Calculated properties

| Compound | Space group | Case | measured | Method | Remark | Result |
|---|---|---|---|---|---|---|
| HfZr2SSe5 | P3m1 | - | - | HSE06+D3(BJ) | doubtful: it includes the strain energy of another functional's geometry | E_form -1.58 eV/atom |
| MnReGa2Si2 | Imma | - | - | SOGGA11 | - | E_form -0.19 eV/atom |
| HfTaNb2N4 | P4mm | - | - | PET-OMat-S (machine-learned potential) | - | G_Hill 107.9 GPa; E_VRH 287.8 GPa; elastic stiffness coefficient c11 471.7 GPa; elastic stiffness coefficient c12 283.9 GPa; elastic stiffness coefficient c13 160.0 GPa; elastic stiffness coefficient c33 455.7 GPa |
| half-Heusler ErPtBi | - | +2% biaxial strain in the (001) plane, other dimensions held | - | GGA-PBEsol | - | average nearest-neighbor distance 2.920 Å; minimum first-shell distance around Er 2.920 Å; longest Er–neighbour distance in the first coordination sphere 2.920 Å |
| Mg2InGa3O8 | R-3m | - | - | GGA-PBEsol | - | G_Hill 72.10 GPa; E_VRH 188.6 GPa; elastic stiffness coefficient c11 272.5 GPa; elastic stiffness coefficient c12 113.7 GPa; elastic stiffness coefficient c13 97.31 GPa |
| MgZn3Se2Te2 | P3m1 | - | - | vdW-DF-cx | - | elastic stiffness coefficient c13 31.05 GPa; elastic stiffness coefficient c33 91.70 GPa; elastic stiffness coefficient c44 11.60 GPa; Poisson's ratio (Hill) 0.345; longitudinal wave velocity of the polycrystalline aggregate 3.775 km s⁻¹; transverse elastic wave velocity in the polycrystal 1.837 km s⁻¹ |
| BeZnGe2N4 | I-4 | - | - | PET-OMat-S (machine-learned potential) | - | G_Hill 114.6 GPa; E_VRH 281.5 GPa; elastic stiffness coefficient c11 270.6 GPa; elastic stiffness coefficient c12 116.5 GPa; elastic stiffness coefficient c13 126.2 GPa; elastic stiffness coefficient c33 276.6 GPa |
| Cd2Hg2SeTe3 | R3m | - | - | GGA-PBEsol | - | G_Hill 14.02 GPa; E_VRH 37.98 GPa; elastic stiffness coefficient c11 66.65 GPa; elastic stiffness coefficient c12 34.54 GPa; elastic stiffness coefficient c13 29.90 GPa; elastic stiffness coefficient c33 70.26 GPa |
| AcAg2BSeS3 | P1 | - | - | AM05 | doubtful: it includes the strain energy of another functional's geometry | excess enthalpy over a mechanical mixture of I222 AcAg2BS4 and I222 AcAg2BSe4 3.919 meV per atom |
| Cd2Zr3O8 | C2/m | -2.4% uniaxial strain along [001], other dimensions held | - | GGA-PBEsol | - | lowest ω_opt(Γ) (< 0 if imaginary) 86.28 cm^-1; relative permittivity ε_r (electronic contribution, averaged over directions) 4.562; directionally averaged long-wavelength refractive index 2.136 |
| Rh3Si2 | C2/m | - | - | r²SCAN | - | electronic DOS in a window of about ±0.4 eV centered on the Fermi energy 0.237 states/eV per atom; highest zone-center phonon frequency of the computed cell 432.5 cm^-1 |
| ScY3Ag2 | P4/mmm | on the lattice of LaY3Ag2 | - | rev-vdW-DF2 | - | electronic DOS in a window of about ±0.2 eV centered on the Fermi energy 1.296 states/eV per atom |
| Fe2AlSi2 | P-3m1 | - | - | MACE-MPA-0 (machine-learned potential) | - | E_form -0.38 eV/atom |
| Zr5Cr | Cmmm | - | - | GGA-PBEsol | doubtful: it relaxed to a cell whose proportions differ from the given one's by over 8% | electronic DOS in a window of about ±0.2 eV centered on the Fermi energy 1.323 states/eV per atom; spin polarization around the Fermi energy -11.20 %; G_Hill 34.58 GPa; E_VRH 93.45 GPa; max. atomic spin moment m_s 0.342 Bohr magnetons; Poisson's ratio (Hill) 0.351 |
| AgInSe2 | P3m1 | - | AgInSe2 (I-42d): formation enthalpy = -241.8 kJ/mol | PET-OMat-S (machine-learned potential) | - | E_form -0.36 eV/atom |
| rock-salt InAs | Fm-3m | -1% biaxial strain in the (001) plane | unstrained InAs (F-43m): volume = 27.79 Å³/atom (diffraction) | HISS | - | mean atomic volume 22.2 Å3/atom |